First-principles data

Na2SnPbI6 (No. 123), at 6 GPa / PET-OMAD-S (machine-learned potential) (remark: without LO-TO splitting) / top zone-centre optical mode: 184 cm⁻¹
HfGeO4 (No. 115), same cell size and shape as HfSnO4 / DFT-PBE (remark: without LO-TO splitting) / top zone-centre optical mode: 625 cm⁻¹
PbCdI4 (No. 156) / PBE+D3(BJ) (remark: without LO-TO splitting) / top zone-centre optical mode: 136 cm⁻¹
SnSi5 (No. 12) / GFN1-xTB (tight binding) (remark: without LO-TO splitting) / top zone-centre optical mode: 476 cm⁻¹
TiReSi (No. 189), +1% axial strain in the [0001] direction / SevenNet-l3i5 (machine-learned potential) (remark: without LO-TO splitting) / top zone-centre optical mode: 367 cm⁻¹
CoAl5 (No. 167) / MACE-MPA-0 (machine-learned potential) (remark: without LO-TO splitting) / top zone-centre optical mode: 346 cm⁻¹
Ti8Al2C3N3 (No. 164) / MACE-MPA-0 (machine-learned potential) (remark: without LO-TO splitting) / top zone-centre optical mode: 662 cm⁻¹
ZrSe2, freestanding sheet / PET-OMAD-S (machine-learned potential) (remark: without LO-TO splitting) / top zone-centre optical mode: 256 cm⁻¹
ordered HgSe0.25Te0.75 (No. 160) / Stillinger-Weber (force field) (remark: without LO-TO splitting) / top zone-centre optical mode: 202 cm⁻¹
InGaPAs (No. 156) / DFT-PBE (remark: without LO-TO splitting) / top zone-centre optical mode: 323 cm⁻¹
Y6ScGaN8 (No. 166) / PET-OMAD-S (machine-learned potential) (remark: without LO-TO splitting) / top zone-centre optical mode: 588 cm⁻¹
Pb2HfZrO6 (P4/mmm), at 8 GPa / MACE-MPA-0 (machine-learned potential) (remark: without LO-TO splitting) / top zone-centre optical mode: 797 cm⁻¹
CdHgZn2S4 (No. 156) / Stillinger-Weber (force field) (remark: without LO-TO splitting) / top zone-centre optical mode: 449 cm⁻¹
columbite TiO2, -1.5% axial strain in the [001] direction / DFT (r2SCAN) (remark: without LO-TO splitting) / top zone-centre optical mode: 826 cm⁻¹ [lab value: unstrained TiO2 (rutile, P42/mnm): highest zone-centre phonon 826 cm⁻¹ (single crystal, B2g mode)]
2H β-GaSe, -0.8% biaxial strain parallel to (0001) / PET-OMat-S+D3(BJ) (machine-learned potential) (remark: without LO-TO splitting) / top zone-centre optical mode: 303 cm⁻¹ [lab value: unstrained GaSe (hexagonal layered (beta), P63/mmc): highest zone-centre phonon 306.4 cm⁻¹ (single crystal, Raman scattering)]
ZnO, -2.4% biaxial strain parallel to (0001) / Tersoff (force field) (remark: without LO-TO splitting) / top zone-centre optical mode: 674 cm⁻¹ [lab value: unstrained ZnO (P63mc): highest zone-centre phonon 551.7 cm⁻¹ (single crystal, 10 K, inelastic neutron scattering)]